According to PBE, ZnAl2Se4 in Aem2 has a ρ of 4.146 g cm⁻³, an average nearest-neighbor distance of 2.414 Å, a cell parameter a of 7.967 Å, a b of 7.945 Å and a unit cell dimension c of 11.01 Å. In experiments on ZnAl2Se4 (I-4), the density is 4.37 g/cm³ (direct experimental density, not x-ray).
According to r²SCAN, cubic AuIr in Pm-3m, no. 221 has a ρ of 20.24 g cm⁻³, an average nearest-neighbor distance of 2.747 Å, a cell parameter a of 3.172 Å and an average distance from the Au site to its 8 nearest neighbors of 2.747 Å.
At the PBEsol level, tetragonal AlO3Y in I4/mcm, no. 140 (at 2 GPa) shows a ρ of 5.501 g cm⁻³, an average nearest-neighbor distance of 1.955 Å and a shortest Al nearest-neighbor distance of 1.851 Å. In experiments on AlO3Y (orthorhombic, Pnma), the density is 5.35 g/cm³ (single crystal, undoped).
According to r²SCAN, cubic PtSi in F-43m, no. 216 has a ρ of 9.462 g cm⁻³, an average nearest-neighbor distance of 2.334 Å, a cell parameter a of 5.391 Å and a shortest Pt nearest-neighbor distance of 2.334 Å. Measurements on PtSi (MnP type, Pnma) find a density of 12.394 g/cm³ (X-ray density).
At the LDA level, hexagonal MgMoN2 in P63/mmc, no. 194 shows a ρ of 6.461 g cm⁻³, an average nearest-neighbor distance of 2.114 Å, a cell parameter a of 2.863 Å, a unit cell dimension c of 10.74 Å and an average distance from the Mg site to its 6 nearest neighbors of 2.161 Å. Measurements on it find a = 2.911, c = 10.55 Å (powder XRD).
According to r²SCAN, trigonal AlInN3Sc in P3m1, no. 156 (P3m1 order with 25% unlike pairs) has a ρ of 5.888 g cm⁻³, an average nearest-neighbor distance of 2.180 Å, a cell parameter a of 3.124 Å and a unit cell dimension c of 30.53 Å.
According to PBE, YSc2GaN4 in R3m has a ρ of 5.339 g cm⁻³, an average nearest-neighbor distance of 2.257 Å, a cell parameter a of 3.246 Å, a unit cell dimension c of 31.15 Å and an average distance from the Ga site to its 6 nearest neighbors of 2.217 Å.
At the PBE level, Cs2CuInCl6 in Fm-3m shows a ρ of 3.930 g cm⁻³, an average nearest-neighbor distance of 2.795 Å, a cell parameter a of 10.35 Å and an average distance from the Cu site to its 6 nearest neighbors of 2.576 Å.